How well do first-principles methods describe Na2MgSn (P63/mmc)?

Volume. Calculations give 26.01 Å³/atom with MACE-MPA-0+D3(BJ) (machine-learned potential), 27.24 Å³/atom with PET-OMAD-S (machine-learned potential), 25.47 Å³/atom with HSE06+D3, 28.23 Å³/atom with PBE, 27.57 Å³/atom with MACE-MPA-0 (machine-learned potential), 27.65 Å³/atom with WC, 27.16 Å³/atom with PBEsol, 27.23 Å³/atom with r2SCAN+rVV10, 27.56 Å³/atom with r2SCAN, 27.41 Å³/atom with optB86b-vdW, 28.08 Å³/atom with PET-OMat-S (machine-learned potential) and 29.32 Å³/atom with BLYP. Experiment gives 27.85 Å³/atom (293 K, diffraction).

Lattice constant a. Calculations give 5.074 Å with PBE and 5.02 Å with PBEsol. Measurements give 5.049 Å (single crystal, single-crystal X-ray diffraction).

Lattice constant c. Calculations give 9.959 Å with PBEsol and 10.1 Å with PBE. Experiment gives 10.095 Å (single crystal, single-crystal X-ray diffraction).